At the hybrid DFT (HSE06) level, the (100) surface of HfNb2IrO8 in Cmmm (10.2 Å film) shows a DOS near E_F (about ±0.2 eV) of 0.308 states/eV per atom.
According to RPA@r2SCAN, Al2HfIn2Ti3 in I4mm has a ΔH_mix relative to Ti2InAl (P4/mmm) and Hf2InAl (P4/mmm) of 1.583 meV/atom.
At the HISS level, the (010) surface of Sr2Cu in Pnma (4.3 Å film) (remark: doubtful: it includes the strain energy of another functional's geometry) shows a surface energy σ of 0.48 J m-2.
At the DFT-PBEsol level, Ti3Cu6Al in Amm2 shows a DOS near E_F (about ±0.4 eV) of 0.656 states/eV per atom, a spin polarisation in the vicinity of the Fermi level of 2.79 % and a maximum site-projected spin moment of 0.382 μB.
According to optB88-vdW, a Si substitutional on Ge in GeRuTi in Pnma (1 of 8 replaced) (remark: doubtful: it includes the strain energy of another functional's geometry) has a substitution energy E_sub of -0.78 eV.
According to hybrid DFT (HSE06), a Ni substitutional on Co in Al5CoSc3 in Amm2 (1 of 4 replaced) has a substitution energy E_sub of -1.00 eV.
At the hybrid DFT (HSE06) level, a Mg substitutional on Zn (next to 12 Zn) in PdZn7 in Fm-3m (1 of 28 replaced) shows a substitution energy E_sub of 0.06 eV.
At the LAK level, the (11-20) surface of Al4AsInP4 in R3m (4.0 Å slab) shows an E_vac − E_CBM of 3.52 eV.
At the DFT (r2SCAN) level, Cd substituting for Ga (site 2 of 3) in Zr2RuGa8 in P4/mmm (1 in 32) shows a lattice parameter a of 4.165 Å, a lattice constant c of 10.81 Å, a doped-site bond distance d_avg, averaged over the 12 nearest neighbours of 2.958 Å and a ΔV/V (per-atom volumes) of 0.562 %.
At the hybrid DFT (HSE06) level, the (10-11) surface of IrPd2Sn4 in R-3m (10.8 Å slab) (remark: doubtful: it includes the strain energy of another functional's geometry) shows a surface energy σ of 0.92 J m-2.
At the DFT (r2SCAN) level, an Al substitutional on Ni in Ag3LaNi2 in P6/mmm (1 of 12 replaced) shows a lattice parameter a of 5.435 Å, a lattice constant c of 4.293 Å and a ΔV/V (per-atom volumes) of 1.245 %.
At the hybrid DFT (HSE06) level, a neutral vacancy on the C sublattice (next to 2 Ta and 4 Ti) in C2TaTi3 in R-3m (24-atom supercell, elemental reference states) (remark: doubtful: it includes the strain energy of another functional's geometry) shows a formation energy E_f of 2.99 eV.
At the DFT (r2SCAN) level, CHf2NZr2 in C2 shows a mean atomic volume of 16.4 Å³/atom.
According to PET-OMAD-S (machine-learned potential), a Ga substitutional on In in InSn in P-6m2 (1 of 18 replaced) has a substitution energy E_sub of 0.16 eV.
At the PBEsol+DMFT level, O6RuScSr2 in R-3 (remark: not the ground state) shows a long-time d-shell moment in the paramagnet (maximum over sites) of 2.350 μB and a max. d-shell μ_inst of 2.664 μB.
According to LC-ωPBE, a Cu substitutional on Mn in MnS4Sc2 in C2/m (1 of 4 replaced) (remark: doubtful) has a calculated widest gap in the density of states around E_F of 5.118 eV and a calculated energy separation between the highest filled and lowest empty states of 5.118 eV.
According to r2SCAN+SOC, a Pd substitutional on Sb in Cu3SbSe4 in I-42m (1 of 4 replaced) has a DOS near E_F (about ±0.4 eV) of 0.416 states/eV per atom.
At the DFT (r2SCAN) level, the (11-20) surface of CGeSi6 in R3m (7.4 Å slab) shows a mean nearest-neighbor separation of 2.162 Å, a film thickness t from the outermost nuclear positions of 6.427 Å and a closest atom–atom distance of 1.797 Å.
In experiments on MgO3Zn2 (alloy, P63mc), the band gap is 3.99 eV (film, optical transmission). At the hybrid DFT (HSE06) level, the (010) surface of MgO3Zn2 in Cc (9.6 Å slab) shows a calculated energy band gap of 3.41 eV.
According to MACE-MPA-0 (machine-learned potential), a C substitutional on O (site 1 of 5) in triclinic CaGe2O5 (1 of 20 replaced) (remark: doubtful) has a substitution energy E_sub of 7.29 eV.
At the DFT (r2SCAN) level, TlSO2F in P21/m shows a heat of formation of -1.48 eV per atom.
At the DFT-PBEsol level, a W substitutional on Sc in AlB2-type B2Sc (1 of 8 replaced) shows a substitution energy E_sub of 0.03 eV.
According to hybrid DFT (HSE06), the (11-20) surface of ZnSe in R3m (4.0 Å film) has a mean nearest-neighbor separation of 2.381 Å, a film thickness t from the outermost nuclear positions of 2.391 Å and a closest atom–atom distance of 2.378 Å.
According to rVV10, an ultrathin sheet of Te8Ti3V in R-3m (2L) has a work function of 5.00 eV.